First-principles data

Task: estimate the r²SCAN, with independent particles result for AgTi2C [P63/mmc, no. 194].
Answer: film k at 193 nm 2.26 and thin-film refractive index (n) at λ = 193 nm 1.58

Q: What does r²SCAN+U with independent particles and r²SCAN+U's gap give for HfV2O7 [Pa-3]?
A: The νd is 9.5, the polarization anisotropy of the absorption onset is 0.00 eV, the high-frequency dielectric constant ε∞ in the independent-particle approximation is 4.21, the absorption coefficient at 589 nm is 0.00 per μm and the theoretical maximum solar cell efficiency for a film 50 nm thick is 1.5 %.

Task: estimate the DFT (r2SCAN) result for Li2MnCrO4 [C2/m].
Answer: calculated bandgap 0.94 eV

Q: What does r²SCAN+rVV10, harmonic give for Al2GeS [I-42d, no. 122] (element: Al)?
A: The 1D u_rms(Al) at 298 K (r2SCAN) is 0.099 angstrom.

Q: What does a photodiode's simulation (drift-diffusion, with HSE06's gap and AMSET on r²SCAN's bands) give for Bi2BaO4 [C2/m, no. 12]?
A: The photodetector bandwidth is 1.34 GHz, the efficiency-bandwidth product is 1.34 GHz, the photocurrent density at saturation is 270.5 A/cm² and the quantum efficiency η at λ = 266 nm is 100 %.

Q: What does DFT (r2SCAN) give for ordered AgGa0.5Al0.5O2 [C2/m, no. 12]?
A: The magnetic moment is 0.00 μB/atom.

Q: What does DFT (PBEsol) give for the (111) surface of Sm2Ti2O7 [Fd-3m] (remark: may be polar)?
A: The surface energy is 1.25 J m-2.

Q: What does DFT (r2SCAN) give for the Al2La4O9(001) surface [P21/c, no. 14]?
A: The surface energy is 1.10 J m-2.

Task: estimate the Boltzmann equation in r²SCAN+rVV10 result for HgMg2Te3 [Cc, no. 9].
Answer: κph anisotropy ratio (max/min, 300 K, r2SCAN-BTE) 1.27, minimum over directions of the lattice thermal conductivity κl at 300 K from r2SCAN Boltzmann transport 1.01 W/m·K, average relative linewidth ⟨Γ/ω⟩ at 300 K from the r2SCAN phonon Boltzmann equation 2.85 %, direction-averaged lattice contribution to the thermal conductivity at 300 K from Boltzmann transport theory at the r2SCAN level 1.19 W/m·K and r²SCAN+rVV10 κl,avg at T = 300 K and grain size d = 20 nm 0.477 W/m·K

Task: estimate the DFT (r2SCAN) result for InKTe2 [I4/mcm, no. 140].
Answer: bulk modulus B0 19 GPa

Q: What does DFT (r2SCAN) give for ZnLuAsO [P4/nmm, no. 129]?
A: The lattice thermal conductivity along the a axis at 300 K from the Boltzmann transport equation with r2SCAN is 6.11 W/m·K, the lattice thermal cond. κ_latt ∥ b (T = 300 K, r2SCAN, Boltzmann eq.) is 6.11 W/m·K, the c-axis lattice thermal conductivity at 300 K from the Boltzmann transport equation with r2SCAN is 2.23 W/m·K, the phonon mean free path at 50% cumulative lattice thermal conductivity at 300 K (BTE, r2SCAN) is 12.5 nm, the κL (avg., isotopically pure, 300 K, r2SCAN-BTE) is 4.84 W/m·K and the four-phonon scattering rate of heat-carrying phonons normalized to their total rate at 300 K (Boltzmann equation, r2SCAN functional) is 9.9 %.

Task: estimate the r²SCAN+rVV10 result for TaMo2O6 [P42/mnm].
Answer: average volume per atom 11.5 A^3/atom

Q: What does hybrid DFT (HSE06) give for KInSe2 [I-42d]?
A: The calculated bandgap is 2.21 eV.
Experiment gives KInSe2 (C2/c) an optical gap of 2.71 eV (at an unstated temperature, from a Tauc plot of absorption, on a film).

Task: estimate the r²SCAN+rVV10 result for rutile tin dioxide.
Answer: formation energy from the elements -1.95 eV per atom
In experiments on it, the formation enthalpy is -138.8 kcal/mol (rutile).

Task: estimate the DFT (r2SCAN) result for AuZr2Hf2C3 [P63/mmc, no. 194].
Answer: energy width of the hyperbolic regime 0.00 eV, CIELAB chroma 10, L* 73, a* (CIE 1976 L*a*b*) 8, b* color value (+ yellow, − blue) 5 and lowest of the three principal plasma energies 2.75 eV

Task: estimate the DFT (r2SCAN) result for Fe3Co [P4/mmm].
Answer: bulk modulus B0 199 GPa

Task: estimate the DFT (r2SCAN) result for Mn3Ti2Ge [P63/mmc, no. 194].
Answer: density ρ 6.51 g/cc, energy above the convex hull of competing phases 59 meV per atom, atomization energy per atom 4.11 eV per atom and density of states at the Fermi level 0.58 per eV per atom

Q: What does DFT (r2SCAN) give for Zr2CN [R-3m]?
A: The magnetic moment is 0.00 μB/atom.

Q: What does DFT (r2SCAN) give for BiScCa [I4/mmm, no. 139]?
A: The formation energy from the elements is -0.83 eV per atom.

Q: What does hybrid DFT (HSE06) give for Cd2ZnSe2S [Cmc21]?
A: The calculated smallest direct gap is 1.96 eV, the density ρ is 5.18 g/cc and the energy above the convex hull of competing phases is 23 meV per atom.

Task: estimate the DFT (r2SCAN) result for the Mn2ErSi2(112) surface [I4/mmm, no. 139].
Answer: vacuum work function 4.02 eV

Task: estimate the Boltzmann equation in r²SCAN result for RuLuSr2O6 [P21/c, no. 14].
Answer: off-diagonal fraction κOD/κL at 300 K (BTE, r2SCAN) 11.57 % and r2SCAN average phonon linewidth-to-frequency ratio at 300 K 2.7 %

Q: What does r²SCAN, for the best-conducting or the mean polarisation give for Sc3Te4 [R3m, no. 160] (remark: above a zero of ε1 at 0.70 eV that is too damped to count)?
A: The lowest plasmon energy for the most conductive or the average polarisation is 16.62 eV.

Q: What does DFT (r2SCAN) give for MgNi2Sn2 [P-3m1]?
A: The magnetic moment is 0.00 μB/atom.

Task: estimate the Eliashberg theory (on r²SCAN's linear response, with PBEsol's spin-orbit correction) result for delta-SnAu.
Answer: r2SCAN λ⟨ω²⟩ with spin-orbit correction where applied 43 meV² and logarithmically averaged phonon energy ħω_log 6.8 meV

Task: estimate the r²SCAN+rVV10 result for the orthorhombic barium iodide(012) surface [Pnma, no. 62].
Answer: surface energy 0.35 J m-2

Q: What does DFT (r2SCAN) give for the (112) surface of YWN2 [Pnma]?
A: The vacuum work function is 3.87 eV.

Task: estimate the Boltzmann equation in r²SCAN result for SnHf3O8 [P2, no. 3].
Answer: off-diagonal fraction κOD/κL at 300 K (BTE, r2SCAN) 3.00 %, κph anisotropy ratio (max/min, 300 K, r2SCAN-BTE) 1.55, minimum over directions of the lattice thermal conductivity κl at 300 K from r2SCAN Boltzmann transport 8.49 W/m·K, r2SCAN average phonon linewidth-to-frequency ratio at 300 K 1.3 % and average κL (r2SCAN, 300 K) 11.41 W/m·K

Q: What does DFT (r2SCAN) give for In16Ni3Ca4 [Pmm2, no. 25]?
A: The magnetic moment is 0.00 μB/atom.

Q: What does r²SCAN+U give for V2ScO4 [I41/amd, no. 141]?
A: The maximum local magnetic moment is 1.85 μ_B, the saturation magnetization is 0.00 T, the absolute DOS spin polarization at EF is 0.00 % and the ferromagnetic stabilization energy relative to the lowest competing magnetic order is -87 meV per magnetic atom.

Q: What does DFT (r2SCAN) give for HfPrSbO6 [P312, no. 149]?
A: The r2SCAN-BTE phonon thermal conductivity at 300 K, maximised over all directions is 6.93 W/m·K.

Task: estimate the Eliashberg theory (on r²SCAN's linear response, with PBEsol's spin-orbit correction) result for tetragonal tungsten disilicide [I4/mmm, no. 139].
Answer: Sommerfeld coefficient γ (r2SCAN, SOC-corrected where applicable) 0.48 mJ/(mol K²), r2SCAN superconducting critical temperature from the anisotropic Eliashberg equations with any spin–orbit coupling (SOC) correction applied 0.0 K, electron-phonon mass enhancement parameter λ at the r2SCAN level, after any spin-orbit coupling correction 0.08, Tc from the isotropic Eliashberg equations using r2SCAN with any SOC correction applied 0.0 K, twice the first moment of the Eliashberg function α²F(ω) 79.7 meV² and logarithmic moment ω_log of the Eliashberg spectral function at the r2SCAN level, after any spin-orbit correction 24.5 meV